DFT results

formula & symmetry & functional & remark & mean atomic volume [Å3/atom] & experiment \\
\hline
α-Ga2O3 & R-3c & HSE06 & - & 9.6 & Ga2O3 (C2/m): volume 10.44 Å³/atom (273 K, diffraction) \\
beta-silicon nitride & P6₃/m & PBEsol+D3(BJ) & - & 10.4 & volume 10.40 Å³/atom (295 K, diffraction) \\
triclinic ordered In₀.₇₅Al₀.₂₅Se₀.₇₅S₀.₂₅ & P1 & r2SCAN+D3(BJ) & - & 27.5 & - \\
monoclinic ordered Ba₀.₅Sr₀.₅In₂O₄ & Pm & PBEsol & - & 15.2 & - \\
orthorhombic CuCaBaN & Cmcm & r2SCAN & - & 23.4 & - \\
U2Sb2BiAs & P-4m2 & PBEsol & - & 25.1 & - \\
tetragonal PdRhY₂ & I4/mmm & BEEF-vdW & - & 21.2 & - \\
hexagonal Ga₄MgSr & P6̄m2 & PET-OMat-S (machine-learned potential) & - & 21.8 & - \\
orthorhombic Hf₂CuLaN₄ & Cmcm & r2SCAN+SOC & - & 12.7 & - \\
monoclinic In₃ZnEu₂ & Cm & r2SCAN & - & 26.6 & - \\
tetragonal BeNaSb & P4/nmm & r2SCAN & - & 21.4 & BeNaSb (P63/mmc): volume 23.10 Å³/atom (diffraction) \\
trigonal RuKTeO₆ & P312 & SevenNet-0 (machine-learned potential) & not the ground state & 16.1 & - \\
monoclinic Ca₃ScNBiSb & C2/c & PET-OMat-S (machine-learned potential) & - & 25.0 & - \\
monoclinic GaAl₂PN₂ & C2 & PBEsol & - & 11.3 & - \\
tetragonal RuTi₂Si₂ & P4/mbm & PET-MAD-S 1.6 (machine-learned potential) & - & 14.4 & - \\
Zr2Co & I4/mcm & MACE-MPA-0 (machine-learned potential) & - & 18.5 & volume 18.62 Å³/atom (diffraction) \\
zircon scandium vanadate & - & r2SCAN & - & 11.7 & volume 11.72 Å³/atom (diffraction) \\
monoclinic ordered Cd₀.₈Hg₀.₂S₀.₄Se₀.₆ & Cm & Stillinger-Weber (force field) & - & 26.6 & - \\
triclinic BiInRb₂Br₅Cl & P1 & PBEsol & - & 37.9 & - \\
tetragonal Zn₂CuTi₃ & P4/mmm & PBEsol & - & 14.5 & - \\
orthorhombic Al₆RhCo₂Ru₃ & Cmmm & AM05 & - & 12.6 & - \\
monoclinic ordered Mg₀.₄Zn₀.₁Cd₀.₅Se₀.₈Te₀.₂ & Cm & PBEsol & - & 28.1 & - \\
B1 plutonium monoantimonide & - & SevenNet-l3i5 (machine-learned potential) & - & 30.7 & volume 30.15 Å³/atom (diffraction) \\
Zn2SSe & Pmc21 & r2SCAN & - & 21.1 & - \\